DFT results

orthorhombic MoSeTe in Pmma, 2D sheet, 2-layer-thick film by HSE06@PBE => calculated smallest direct gap 1.464 eV
ZrPtSe2Te2 in Pm by PBEsol (remark: doubtful: it includes the strain energy of another functional's geometry) => formation energy -0.79 eV/atom
Cu4SiGeO8 in I-4m2 by PBEsol => density 5.340 g/cm³, mean distance to the nearest neighbour 1.791 Å, lattice constant a 5.514 Å, mean distance from Si to its 4 nearest neighbours 1.662 Å
HfWN2 in P-6 by PBEsol => density of states within about 0.4 eV of the Fermi level 0.128 states/eV per atom
cubic Ge₅C₃ in P-43m by PBE => formation energy 0.60 eV/atom
monoclinic CoGe in C2/m, (100) surface, 11.4 Å film by PBEsol => mean distance to the nearest neighbour 2.341 Å, distance between the film's outermost nuclei 10.05 Å, shortest distance between two atoms 2.276 Å
rhombohedral CdCl₂ in R-3m by PBE+D3(BJ) => volume 25.0 Å³/atom [observed: volume = 24.94 Å³/atom (diffraction)]
trigonal TiSiC₂ in P3m1 by MACE-MPA-0+D3(BJ) (machine-learned potential) => elastic constant C44 44.20 GPa
cubic Cs₂PtI₆(111) surface in Fm-3m, 13.0 Å slab by r²SCAN => electron affinity 4.67 eV
orthorhombic Hg₄GaVO₈ in F222, neutral Hg vacancy (site 1 of 2), 28 atoms per supercell by PBEsol => mean outward shift of the defect site's first shell of neighbours 0.054 Å, largest shift of a host atom 0.294 Å
rutile SnO₂(001) surface in P4₂/mnm, 8.0 Å slab by PBE => calculated band gap 0.63 eV [observed: bulk SnO2 (rutile, P42/mnm): band gap = 3.5 eV]
Ge5Sn in P3m1, neutral Ge vacancy (site 4 of 5), 24-atom cell by PW91 => density of states within about 0.4 eV of the Fermi level 0.243 states/eV per atom
YN, (001)-cut slab, ~15 Å thick by LDA => ionization potential 3.55 eV
monoclinic Ga₅AlN₆ in Cm, neutral Ga vacancy (site 4 of 5), 36 atoms per supercell by PBEsol => net spin moment of the cell 3 μB, largest spin moment on one atom 0.441 μB
hexagonal Ca₄Sb₂Se(11-20) surface in P-6m2, 12.4 Å slab by PBEsol => surface energy 0.57 J/m2
Al₄PN₃, 2D sheet by SevenNet-0 (machine-learned potential) (remark: doubtful: the cell and its end members may not have kept one structure) => energy of mixing from AlN and AlP as such sheets 217.7 meV/atom
monoclinic ZrS₂(010) surface in P2₁/c, 12.7 Å slab by PBE (remark: doubtful: it includes the strain energy of another functional's geometry) => surface energy 0.92 J/m2
rhombohedral Sb in R-3m, substitutional Ge, sublattice concentration 1/32 by rSCAN (remark: doubtful) => density of states within about 0.4 eV of the Fermi level 0.150 states/eV per atom
rhombohedral Be₂Zn₃S₄Se in R3m, neutral S vacancy (site 4 of 4), 40 atoms per supercell by HSEsol => calculated widest gap near the Fermi level 1.782 eV, calculated gap between filled and empty levels 1.782 eV
tetragonal HfZrGe₂O₈ in I-4, Ga dopant on a Ge site (site 2 of 2), sublattice concentration 1/4 by PBE => net spin moment of the cell 1 μB, largest spin moment on one atom 0.117 μB
YO in Fm-3m, (001) surface, 12.1 Å film by PBE => mean distance to the nearest neighbour 2.401 Å, distance between the film's outermost nuclei 9.803 Å, shortest distance between two atoms 2.388 Å
monoclinic Ta₃Nb₃CN₅ in Pm by MACE-MPA-0 (machine-learned potential) => shear modulus (Hill average) 95.26 GPa, Young's modulus (Hill average) 259.7 GPa, highest zone-centre vibration of the computed cell 575.2 cm⁻¹, energy of mixing from TaNbN2 and TaNbC2 in the Pm structure -2.227 meV/atom, Poisson's ratio (Hill average) 0.363, longitudinal speed of sound in a polycrystal 6.399 km/s
monoclinic ordered Sn₀.₅Ge₀.₅Se₂ in P2/m, 2D sheet, 1-layer by PBE+D3(BJ) => ionization potential 5.72 eV
cubic Ag in Fm-3m by revPBE => density of states within about 0.4 eV of the Fermi level 0.278 states/eV per atom
rhombohedral Sb₂SeTe₂ in R3m, 2D sheet, 2-layer-thick film by PW91 => electron effective mass 0.10 m_e
ZrPI in P3m1 by PET-OMat-S+D3(BJ) (machine-learned potential) => formation energy -0.94 eV/atom
hexagonal TaGaP in P-62m, As dopant on a P site (next to 3 Ga and 6 Ta), dopant: As, 11.1% by LDA => density of states within about 0.4 eV of the Fermi level 0.482 states/eV per atom
hexagonal GaS, 2D sheet, 1-layer by PET-OMat-S (machine-learned potential) (remark: doubtful: it includes the strain energy of another functional's geometry) => formation energy -0.65 eV/atom
rhombohedral WSiC₂(11-20) surface in R3m, 6.2 Å slab by PBEsol => ionization potential 4.78 eV
tetragonal MgMnGe(100) surface in P4/nmm, 5.8 Å slab by PBE => density of states within about 0.2 eV of the Fermi level 0.675 states/eV per atom, spin polarisation near the Fermi level -2.62 %, largest spin moment on one atom 2.982 μB
W2MoTe4Se2, sheet by WC (remark: doubtful: it includes the strain energy of another functional's geometry) => formation energy -0.29 eV/atom
BaSnS₂, (010)-cut slab, approx. thickness 12 Å, Ca instead of the outermost Ba by PBEsol => mean distance to the nearest neighbour 2.648 Å, height between the outermost atoms 8.862 Å, distance from a replaced site to the nearest atom of the rest of the film 2.674 Å